Calculated properties

1. BiGaTeO₆ [#149], (112̄0) facet, half a plane of O termination above half a plane of O and O: r²SCAN outward relaxation of surface O atoms relative to the slab center -0.33 Å
2. BaCaGa4O8 [Imm2], Ca on Ba's site: HSE (0/+) donor level above the valence band 0.87 eV, (0/+) donor level below the conduction band 4.05 eV
3. SrHfVO₅ [#15], (100) facet, O termination above O and SrHfVO, from the bulk band edges: r2SCAN+U CBM depth below vacuum 3.51 eV
4. Ba₄CaMg [#123], (100) facet, half a plane of Ba₂Mg termination above Ba₂Ca: r²SCAN WF 2.59 eV
5. Co2SiO4 [Pnma]: r2SCAN+U average volume per atom 10.6 Å³ per atom; vs experiment: volume 10.54 Å³/atom (diffraction)
6. wurtzite gallium nitride, complex formed by H at an interstitial site and Be incorporated on the Ga sublattice (Hᵢ–Be_Ga): HSE (remark: shallow levels aren't counted) charge state stable across the entire band gap 0 e
7. Ba₃BiRu₂O₉ [#15], (010) facet, half a plane of Ba₂Bi₂ termination above O: r²SCAN direction-averaged surface stress (tensile positive) 1.3 N/m
8. polar orthorhombic hafnium oxide [#29], complex formed by H at an interstitial site and Ti incorporated on the Hf sublattice (Hᵢ–Ti_Hf): HSE pair binding energy (positive if bound) for EF = Ev + Eg/2 0.20 eV, pair binding energy (positive if bound) for neutral pair from neutral constituents 2.30 eV
9. lanthanum fluoride selenide [#194], (0001) facet, half a plane of LaF termination above Se: r²SCAN direction-averaged surface stress (tensile positive) 0.6 N/m
10. dicobalt germanide [#62], neutral Co vacancy (V_Co), 4c position, (x, y, z) = (0.17, 0.25, 0.56), cobalt-rich environment: r²SCAN formation energy without structural relaxation 0.53 eV, net magnetic moment change Δμ -0.5 Bohr magnetons
11. Al₂(CN₂)₃ [#167], O incorporated on the N sublattice (O_N), atomic chemical potentials pinned by the products of host decomposition: r2SCAN with HSE06 band edges (remark: further charges may be stable) formation energy at the VBM for charge state +1 -0.14 eV, formation energy at the VBM for charge state 0 2.72 eV, formation energy at the VBM for charge state -1 5.67 eV
12. BaPd [#63], neutral Pd vacancy (V_Pd), under palladium-rich conditions: r²SCAN E_form 1.06 eV